Calculated properties

compound & symmetry & case & theory & remark & mean atomic volume [A^3/atom] & observed \\
\hline
Zn4SSe2Te & P3m1 & - & PBEsol+D3(BJ) & - & 22.1 & - \\
MgZnO2 & P-4m2 & -0.5% biaxial strain in the (001) plane & WC & - & 11.8 & - \\
orthorhombic Ti$_2$NbHfSi$_4$ & Pmmm & - & PBEsol & - & 15.3 & - \\
orthorhombic AlW$_2$N$_3$ & Immm & under 8 GPa pressure & PET-MAD-S 1.6 (machine-learned potential) & - & 9.2 & - \\
T′-samarium cuprate & - & - & MACE-MPA-0 (machine-learned potential) & - & 13.4 & - \\
monoclinic gallium(III) oxide & Cc & - & LDA & - & 13.0 & Ga2O3 (C2/m): volume = 10.44 Å³/atom (273 K, diffraction) \\
Ti2TaAlC2 & P63/mmc & -3.6% biaxial strain in the (0001) plane & PET-OMat-S (machine-learned potential) & - & 12.4 & - \\
orthorhombic Ti$_2$SrCaO$_6$ & Pmm2 & - & r2SCAN & - & 11.8 & - \\
cubic NbTaK$_2$Se$_6$ & Fm-3m & under 4 GPa pressure & r2SCAN & - & 25.1 & - \\
tetragonal Pb$_4$AuRh & I422 & uniaxial strain ∥ [110]: -0.8% & PBE & - & 25.0 & - \\
tetragonal VFeMg$_2$O$_6$ & P4/mmm & - & MACE-MPA-0 (machine-learned potential) & - & 11.0 & - \\
chalcopyrite CuAlSe2 & I-42d & - & RPBE & - & 23.8 & volume = 21.54 Å³/atom (diffraction) \\
rhombohedral Bi$_2$LiKO$_6$ & R3 & - & MACE-MPA-0 (machine-learned potential) & - & 14.4 & - \\
rhombohedral Nb$_4$C$_3$ & R-3m & uniaxial strain ∥ [11-20]: -0.5% & PBEsol & doubtful: the cells may differ in a second way, such as a distortion that only some of them made, so their differences needn't come from the stated change & 12.2 & - \\
orthorhombic disilicon dinitride oxide & Cmc2$_1$ & under 5 GPa pressure & PBE & - & 11.7 & Si2N2O (Cmc21) at ambient pressure: volume = 11.76 Å³/atom (diffraction) \\
tetragonal titanium orthosilicate & P-42$_1$m & - & LDA & - & 8.8 & - \\
CuAu-ordered GaAlN$_2$ & - & - & PET-OMAD-S (machine-learned potential) & - & 10.9 & - \\
monoclinic Ge$_3$Si$_5$ & Cm & - & PET-OMAD-S (machine-learned potential) & - & 20.9 & - \\
orthorhombic WVZr & Imma & - & LDA & - & 16.7 & - \\
romarchite (stannous oxide) & - & +3.6% (001) biaxial strain & PBE+D3(BJ) & - & 18.3 & unstrained SnO (P4/nmm): volume = 17.46 Å³/atom (diffraction) \\
ZnCd3S4 & Amm2 & Imm2 order & Stillinger-Weber (force field) & - & 23.5 & - \\
InN & P-6m2 & at 3 GPa & PBE & - & 13.3 & InN (P63mc) at ambient pressure: volume = 15.39 Å³/atom (diffraction) \\
NaCaBr3 & Pm-3m & - & r2SCAN & - & 36.0 & - \\
TaWCN & P3m1 & - & PET-OMAD-S (machine-learned potential) & - & 10.6 & - \\
HfO2 & P42/nmc & - & CHGNet 0.3.0 (machine-learned potential) & - & 11.3 & HfO2 (P21/c): volume = 11.53 Å³/atom (diffraction) \\
trigonal WTiC & P3m1 & - & PBE & - & 12.6 & - \\
CO2 & C2/c & - & PBE & - & 8.0 & CO2 (Pa-3): volume = 14.82 Å³/atom (150 K, diffraction) \\
B2 RuTa & Pm-3m & - & r2SCAN & - & 15.8 & volume = 16.19 Å³/atom (diffraction) \\
trigonal Hg$_2$SSe & P3m1 & - & r2SCAN & - & 27.9 & - \\
akimotoite (MgSiO3) & R-3 & -1% uniaxial strain along [0001] & PBEsol & - & 8.8 & unstrained MgSiO3 (R-3): volume = 8.75 Å³/atom (diffraction) \\
NaCl-type hafnium monocarbide & - & - & LDA & - & 11.9 & - \\
NiCu5 & C2/m & - & LDA & - & 10.9 & - \\